First-principles data

Compound	Space group	Case	experiment	Functional	Result
Ti2YLaO6	#123	-	-	hybrid DFT (HSE06)	calculated band gap Eg 0.0 eV
ZrHfO4	#7	under biaxial strain of -2.4% in the (001) plane	-	DFT-PBEsol	mean atomic volume 11 Å3/atom
Sn3Si5	#160	-	-	SevenNet-0 (machine-learned potential)	bulk elastic modulus 59 GPa
PdSr2O3	#71	under biaxial strain of +1.2% in the (001) plane	unstrained PdSr2O3 (Immm): volume = 15.05 Å³/atom (diffraction)	DFT (r2SCAN)	mean atomic volume 15 Å3/atom
InBGaAl2N5	#160	-	-	optB88-vdW	harmonic mean of the directional hole effective masses 0.670 mₑ
zinc blende AlP	#216	-	-	GFN1-xTB (tight binding)	Hill shear modulus 37.99 GPa; Young's modulus E in the Hill approximation 96.70 GPa; second-order elastic constant C11 104.1 GPa; second-order elastic constant C12 54.30 GPa; second-order elastic constant C44 50.46 GPa; Poisson's ratio (Voigt–Reuss–Hill average) 0.273
PdPtCo2	#47	under biaxial strain of -1.5% in the (001) plane	-	EAM (force field)	mean in-plane stress σ∥ (positive = tensile) -4.532 GPa
NbTaN2	#44	-	-	PET-MAD-S 1.6 (machine-learned potential)	Hill shear modulus 227.4 GPa; Young's modulus E in the Hill approximation 541.4 GPa; Poisson's ratio (Voigt–Reuss–Hill average) 0.190; longitudinal wave speed cL in a polycrystal 7.177 km/s; isotropic aggregate VS 4.438 km/s; Debye temperature derived from elastic moduli 658.1 K